Q: What does DFT-LDA give for a (110)-oriented tetragonal ordered Hf$_{0.5}$Zr$_{0.5}$N surface (P4/mmm, tetragonal) (d$_{slab}$ = 4.6 Å)?
A: The work function is 2.45 eV.

Task: estimate the PET-OMat-S (machine-learned potential) result for monoclinic ordered In$_{0.5}$Ga$_{0.5}$Sb (Cm, monoclinic).
Answer: heat of formation -0.11 eV atom⁻¹

Q: What does GGA-PBE give for platinum-site cobalt ($\mathrm{Co_{Pt}}$) in orthorhombic Na$_2$Pt (Cmcm, orthorhombic) (+1.5% (10-10) epitaxial strain, dopant fraction 1/8)?
A: The ΔE$_{sub}$ is 2.46 eV.

Task: estimate the GGA-PBEsol result for chromium-site zinc ($\mathrm{Zn_{Cr}}$) in rhombohedral CrF$_3$ (chromium(III) fluoride) (R-3c, rhombohedral) (25% Zn doping).
Answer: cell spin magnetic moment 8 Bohr magnetons and largest local spin magnetic moment μ$_{spin}$ 2.632 Bohr magnetons

Task: estimate the EAM (force field) result for a (110)-oriented orthorhombic Co$_2$MoTa$_3$ surface (Fmm2, orthorhombic) (d$_{slab}$ = 8.5 Å).
Answer: specific surface energy 2.25 J m⁻²

Q: What does HSE06@PBE give for a (0001)-oriented corundum-type indium oxide surface (R-3c, rhombohedral) (d$_{slab}$ = 4.8 Å)?
A: The calculated minimum vertical band gap is 2.688 eV.
In experiments on bulk In2O3 (Ia-3), the band gap is 2.89 eV.

Q: What does PET-MAD-S 1.6 (machine-learned potential) give for the (100) surface of Cs2NF (Imm2) (3.7 Å film)?
A: The specific surface energy is 0.09 J m⁻².

Task: estimate the GGA-PBEsol result for the (110) surface of AlN (Fm-3m) (11.5 Å film).
Answer: electron affinity (EA) 3.41 eV
As measured, AlN (P63mc) has an electron affinity of 1.9 eV.

Task: estimate the PET-OMat-S (machine-learned potential) result for a neutral carbon vacancy ($\mathrm{V_{C}}$) (site 2 of 2) in monoclinic ordered Si$_{2.5}$Ge$_{0.5}$C$_2$ (Cm, monoclinic) (30-atom simulation cell, with respect to the elemental phases).
Answer: formation energy 3.32 eV

Task: estimate the GGA-PBE result for trigonal ordered Si$_{0.25}$Ge$_{0.75}$O$_2$ (P3, trigonal).
Answer: density 2.939 g/cm³, average distance from each atom to its closest neighbor 1.698 angstrom, unit-cell parameter a 5.172 angstrom, cell length c 9.121 angstrom, mean interatomic distance between silicon and its 4 nearest neighbouring atoms 1.631 angstrom and mean interatomic distance between germanium and its 4 nearest neighbouring atoms 1.755 angstrom

Q: What does GGA-PBEsol give for aluminum-site lead ($\mathrm{Pb_{Al}}$) in Al$_2$C$_3$Ti$_5$ MAX phase (25% Pb doping)?
A: The electronic density of states near the Fermi level (within about 0.4 eV) is 0.347 states/eV per atom.

Task: estimate the HSE06@PBE result for monoclinic AlGaO$_3$.
Answer: calculated bandgap 5.15 eV
Experimentally, AlGaO3 (alloy, R-3c) has a band gap of 6.45 eV (film, XPS energy-loss onset).

Q: What does GGA-PBE give for the (11-20) surface of BAlSb2 (R3m) (4.0 Å film)?
A: The electron affinity (EA) is 4.06 eV.

Q: What does SevenNet-l3i5 (machine-learned potential) give for silicon-site aluminum ($\mathrm{Al_{Si}}$) (10-fold site) in rhombohedral CoNiSi$_4$ (R-3m, rhombohedral) (site fraction 1/16)?
A: The ΔE$_{sub}$ is -0.23 eV.

Q: What does MACE-MPA-0 (machine-learned potential) give for monoclinic ordered PdSi$_{0.75}$Ge$_{0.25}$ (Pm, monoclinic)?
A: The isotropic aggregate V$_S$ is 2.624 km/s and the Debye temperature from elastic constants is 353.9 K.

Task: estimate the DFT-LDA result for a (100)-oriented tetragonal Ni$_2$Sc$_2$Sn surface (P4/mbm, tetragonal) (d$_{slab}$ = 10.5 Å).
Answer: electronic density of states near the Fermi level (within about 0.2 eV) 0.574 states/eV per atom